formula, space group, case, functional, remark, result, measured
1T-MnTe2, -, -, LDA, -, compression modulus 46 GPa, "MnTe2 (pyrite, Pa-3): bulk modulus = 32.4 GPa"
L12 Ni3Sn, Pm-3m, +2.4% uniaxial strain along [001], MS-B86bl, -, mean carrier speed at the Fermi energy 1.504 10⁵ m/s; energy difference ΔE with respect to the unstrained lattice 3.536 meV per atom; uniaxial stress (tension positive) 4.326 GPa, -
Cu3O2, R-3m, -, RPA@r2SCAN, doubtful: it includes the strain energy of another functional's geometry, E_f -0.45 eV atom⁻¹, -
YPd2Al, P63/mmc, -1% biaxial strain in the (0001) plane, HSE06, -, computed energy band gap 0.00 eV, -
Mo3Se4Te2, P3m1, at 1 GPa, r2SCANh, -, computed min. direct gap 1.281 eV, -
YInRu2O7, Imma, -, r²SCAN, not the ground state, E_f -1.94 eV atom⁻¹, -
CrB, Cmcm, -, PBEsol+DMFT, -, largest lasting magnetic moment of any d shell in the paramagnetic regime 0.218 μB; highest instantaneous on-site magnetic moment of the d electrons 1.865 μB; mass enhancement m*/m 1.244, -
Mg2Ge3, Pnnm, -, r²SCAN, -, mass density 4.289 g/cm³; mean nearest-neighbor separation 2.697 Å; lattice parameter along the a axis 5.626 Å; b lattice parameter 7.488 Å; length of lattice vector c 4.899 Å; average Ge-site bond length (first coordination sphere) 2.738 Å, -
As2TeSeBr2, P1, -, PET-OMat-S (machine-learned potential), doubtful: it includes the strain energy of another functional's geometry, E_f -0.22 eV atom⁻¹, -
Pt3PdFe4, P4mm, -, PBEsol+DMFT, -, largest lasting magnetic moment of any d shell in the paramagnetic regime 2.566 μB; highest instantaneous on-site magnetic moment of the d electrons 2.804 μB, -
MnPd2Al4, R-3m, -, r²SCAN, -, density of states within about 0.2 eV of the Fermi energy 0.336 states/eV per atom; spin polarisation of the electronic states near the Fermi level 7.59 %; largest atomic spin magnetic moment 3.663 μB, -
C7H16F3NO3S, P-1, at 0.5 GPa, PET-OMAD-S+D3(BJ) (machine-learned potential), -, mean atomic volume 9.0 A^3/atom, "C7H16F3NO3S (P-1) at ambient pressure: volume = 10.01 Å³/atom (173 K, diffraction)"
Mn6Zn7, R-3m, -, PBEsol, "not the ground state; doubtful: the run may have ended in a false, metastable or unconverged electronic or spin state", mean atomic volume 12.7 A^3/atom, -
ordered Sn0.5Ge0.5Sc2Te4, R3m, -, PET-MAD-S 1.6 (machine-learned potential), -, mean atomic volume 33.2 A^3/atom, -
Nb3WS6, R3, -, WC, -, density of states within about 0.2 eV of the Fermi energy 0.574 states/eV per atom, -
ordered Zr0.5Ti0.5Se2, C2, -, r2SCAN+D3(BJ), -, mass density 5.310 g/cm³; mean nearest-neighbor separation 2.572 Å; lattice parameter along the a axis 12.72 Å; b lattice parameter 7.341 Å; length of lattice vector c 13.75 Å; angle between the a and c axes of the conventional cell 117.5 deg, -